Computed values

- CsTi<sub>2</sub>V<sub>3</sub>O<sub>12</sub> [No. 167], temperature: 300, mass of: Ti, mass: 178.5: Boltzmann equation in r2SCAN+U, with Ti's mass set to 178.5 share of the lattice thermal conductivity that is tunnelling between modes at 300 K by the Boltzmann equation in r2SCAN+U, with one element's mass changed 46.68 %, share of the heat-carrying phonons' scattering that is by four-phonon collisions at 300 K by the Boltzmann equation in r2SCAN+U, with one element's mass changed 24.3 %, free path beyond which half of the heat is carried at 300 K by the Boltzmann equation in r2SCAN+U, with one element's mass changed 3.8 nm, lattice thermal conductivity along a at 300 K by the Boltzmann equation in r2SCAN+U, with one element's mass changed 1.36 W/(m K), lattice thermal conductivity along b at 300 K by the Boltzmann equation in r2SCAN+U, with one element's mass changed 1.36 W/(m K), lattice thermal conductivity along c at 300 K by the Boltzmann equation in r2SCAN+U, with one element's mass changed 1.48 W/(m K)
- KTlMoO<sub>4</sub> [No. 12]: DFT-HSE06 calculated least direct gap 4.72 eV
- Hg<sub>2</sub>GeTe<sub>4</sub> [No. 82], temperature: 300: DFT-r2SCAN lattice thermal conductivity in its best direction at 300 K by the Boltzmann equation in r2SCAN 1.18 W/(m K), mean lattice thermal conductivity with one isotope of each element at 300 K by the Boltzmann equation in r2SCAN 1.06 W/(m K), share of the heat-carrying phonons' scattering that is by four-phonon collisions at 300 K by the Boltzmann equation in r2SCAN 15.8 %, free path beyond which half of the heat is carried at 300 K by the Boltzmann equation in r2SCAN 67.0 nm, lattice thermal conductivity along a at 300 K by the Boltzmann equation in r2SCAN 1.18 W/(m K), lattice thermal conductivity along b at 300 K by the Boltzmann equation in r2SCAN 1.18 W/(m K) [experimental value: thermal conductivity 1 W/(m K) (polycrystal, 323 K, less the electrons' part)]
- RbInAs4 [C2], temperature: 600, bands: hse06, carriers: electrons, doping: 19: AMSET without the carriers' screening of phonons (r2SCAN's bands fitted to HSE06's, with spin-orbit coupling) mobility of electrons at 600 K by AMSET 16 cm²/(V s), mobility of electrons at 600 K by AMSET along the second-best axis 16 cm²/(V s), share of polar phonons in the pure crystal's scattering of electrons at 600 K 90 %, rate at which polar phonons scatter electrons in the pure crystal at 600 K 146.1 per ps, mobility with 10¹⁹ electrons per cm³ at 600 K by AMSET 14 cm²/(V s), conductivity with 10¹⁹ electrons per cm³ at 600 K by AMSET 22 S/cm
- PbMg<sub>4</sub>GeV<sub>2</sub>O<sub>12</sub> [No. 24], temperature: 300: DFT-HSE06 lattice thermal conductivity in HSE06 at 300 K in the best direction 2.38 W/(m K), mean lattice thermal conductivity with one isotope of each element at 300 K by the Boltzmann equation in HSE06 2.05 W/(m K), share of the heat-carrying phonons' scattering that is by four-phonon collisions at 300 K by the Boltzmann equation in HSE06 8.2 %, free path beyond which half of the heat is carried at 300 K by the Boltzmann equation in HSE06 27.7 nm, lattice thermal conductivity along a at 300 K by the Boltzmann equation in HSE06 2.11 W/(m K), lattice thermal conductivity along b at 300 K by the Boltzmann equation in HSE06 2.38 W/(m K)
- YCoC [No. 131]: DFT-r2SCAN volume 15.3 Å³ per atom
- MgBeTe2 [I-42d], temperature: 300: Boltzmann equation in PET-MAD, on a structure that the potential relaxed and DFT didn't mean lattice thermal conductivity at 300 K by the Boltzmann equation in a learned potential 17.26 W/(m K), lattice thermal conductivity in its best direction at 300 K by the Boltzmann equation in a learned potential 18.04 W/(m K), lattice thermal conductivity in its worst direction at 300 K by the Boltzmann equation in a learned potential 15.71 W/(m K), ratio of the best direction's lattice thermal conductivity to the worst's at 300 K by the Boltzmann equation in a learned potential 1.15, mean lattice thermal conductivity with one isotope of each element at 300 K by the Boltzmann equation in a learned potential 19.96 W/(m K), mean width of the phonons, as a share of their frequency, at 300 K by the Boltzmann equation in a learned potential 0.49 %
- PrRuO<sub>4</sub> [No. 14]: r2SCAN+U density 6.57 g/cm³, energy above competing phases -25 meV/atom
- CuZnAuSiTe<sub>4</sub> [No. 82], temperature: 300: Boltzmann equation in PET-MAD, on a structure that the potential relaxed and DFT didn't share of the lattice thermal conductivity that is tunnelling between modes at 300 K by the Boltzmann equation in a learned potential 11.12 %, share of the heat-carrying phonons' scattering that is by four-phonon collisions at 300 K by the Boltzmann equation in a learned potential 24.3 %, free path beyond which half of the heat is carried at 300 K by the Boltzmann equation in a learned potential 10.8 nm, lattice thermal conductivity along a at 300 K by the Boltzmann equation in a learned potential 1.02 W/(m K), lattice thermal conductivity along b at 300 K by the Boltzmann equation in a learned potential 1.02 W/(m K), lattice thermal conductivity along c at 300 K by the Boltzmann equation in a learned potential 0.81 W/(m K)
- BAsO<sub>3</sub> [No. 19]: HSE06+D3 calculated band gap 5.16 eV
- YThAs<sub>2</sub> [No. 141]: r2SCAN+rVV10 volume 25.8 Å³ per atom
- WO<sub>2</sub>F [No. 152]: DFT-r2SCAN density 6.77 g/cm³, energy above competing phases -24 meV/atom, cohesive energy 6.08 eV/atom, states at Fermi level 0.30 per eV per atom
- Sc<sub>5</sub>HfTi<sub>2</sub>N<sub>8</sub> [No. 12]: DFT-r2SCAN net moment 0.00 μB per atom
- YNi<sub>4</sub>Zn<sub>8</sub> [No. 139]: DFT-r2SCAN net moment 0.00 μB per atom
- PbMnGeO<sub>5</sub> [No. 55]: r2SCAN+U calculated least direct gap 0.65 eV
- NiGe [No. 194]: DFT-r2SCAN shear modulus 57 GPa, Young's modulus 152 GPa
- MgO [No. 194]: DFT-r2SCAN bulk modulus 166 GPa [experimental value: MgO (periclase, Fm-3m): bulk modulus 163 GPa]
- Bi<sub>2</sub>OS<sub>2</sub> [No. 129]: DFT-r2SCAN bulk modulus 65 GPa
- (10-11) SrAlSi surface [No. 187]: DFT-r2SCAN surface energy 0.74 J/m²
- (100) MgPt<sub>2</sub>Be<sub>2</sub> surface [No. 127]: DFT-r2SCAN work function 3.47 eV
- KPrSnTe<sub>3</sub> [No. 156]: DFT-HSE06 (remark: 4f levels left out) calculated least direct gap 2.16 eV, calculated band gap with spin-orbit coupling 1.23 eV
- Sc3ZrN3 [Cm], (101) surface: DFT-r2SCAN surface energy 1.49 J/m²
- Zn2SiSe4 [I-42m]: G0W0 with spin-orbit coupling calculated band gap 3.61 eV
- KAl<sub>2</sub>GeAs [No. 62]: Boltzmann equation in r2SCAN+rVV10 share of the lattice thermal conductivity that is tunnelling between modes at 300 K by the Boltzmann equation in r2SCAN 2.97 %, ratio of the lattice thermal conductivity in r2SCAN with dispersion forces at 300 K in the best direction to that in the worst 2.4, lattice thermal conductivity in r2SCAN with dispersion forces at 300 K in the worst direction 3.64 W/(m K), mean width of the phonons, as a share of their frequency, in r2SCAN with dispersion forces at 300 K 1.0 %, mean lattice thermal conductivity at 300 K by the Boltzmann equation in r2SCAN 5.80 W/(m K)